Calculated properties

| Crystal | Symmetry | System | Functional | Remark | Result | measured |
|---|---|---|---|---|---|---|
| BaCaMg$_{2}$ | C2/m | - | PBEsol | - | V/N 34 Å3/atom | - |
| Pt$_{2}$AgZn | P4/mmm | at 6 GPa | vdW-DF2 | doubtful | average v$_{F}$ 8.803 10⁵ m/s | - |
| Cs3RbSr2Ca2As4 | Fmm2 | - | r2SCAN | - | electron effective mass m* 0.25 m₀ | - |
| HfSeH2 | R3m | -0.75% biaxial strain in the (0001) plane | vdW-DF3-opt1 | without LO-TO splitting | ω$_{max}$(Γ) 1448 1/cm | - |
| GaAl3N4 | Amm2 | +2% uniaxial strain along [100], other dimensions held | HSE06 | - | calculated minimum direct band gap 4.486 eV | Al0.75Ga0.25N (alloy, wurtzite, P63mc): band gap = 5.25 eV (film, 300 K, deep-UV photoluminescence) |
| SrPdSiGe2 | Fmm2 | - | vdW-DF3-opt1 | - | V/N 20 Å3/atom | - |
| Si$_{2}$GeSn | Cm | - | r2SCAN | - | a-axis lattice constant 5.706 Å; b 5.145 Å; lattice constant c 5.990 Å; density ρ 5.277 g/cc; mean nearest-neighbor separation 2.545 Å; angle between the a and c axes of the conventional cell 117.7 degrees | - |
| Ca$_{4}$Po$_{3}$S | Pm$\bar{3}$m | - | PBEsol | - | electron effective mass m* 0.33 m₀ | - |
| Zn$_{2}$GeTe$_{4}$ | I$\bar{4}$2m | -1.5% uniaxial strain along [100] | HSE06 | - | lattice constant c 11.64 Å; density ρ 5.440 g/cc; mean nearest-neighbor separation 2.618 Å; shortest Zn nearest-neighbour distance 2.660 Å; first-shell Zn bond distance (max.) 2.661 Å; average transverse strain 0.423 % | - |
| Be$_{2}$SnGeAs$_{4}$ | I$\bar{4}$ | +2% biaxial strain in the (001) plane, other dimensions held | HSE06 | - | calculated minimum direct band gap 1.607 eV; strain energy 8.635 meV atom⁻¹; average in-plane stress (tensile positive) 3.170 GPa | - |
| Rb$_{2}$NaLiS$_{2}$ | P$\bar{4}$m2 | - | r2SCAN | - | enthalpy of formation -1.3 eV/atom | - |
| LaCuZnGe$_{2}$ | I$\bar{4}$m2 | - | r2SCAN | - | electronic density of states near the Fermi level (within about 0.2 eV) 0.363 states/eV per atom; unscreened plasma energy averaged over polarisation directions 3.748 eV; bare in-plane plasma frequency ω$_{p}$,ab 3.682 eV; ħω_p,c 3.878 eV; direction-averaged ρλ 21.40 10⁻¹⁶ Ω m²; in-plane ρ$_{0}$ × λ (⊥ c) 23.01 10⁻¹⁶ Ω m² | - |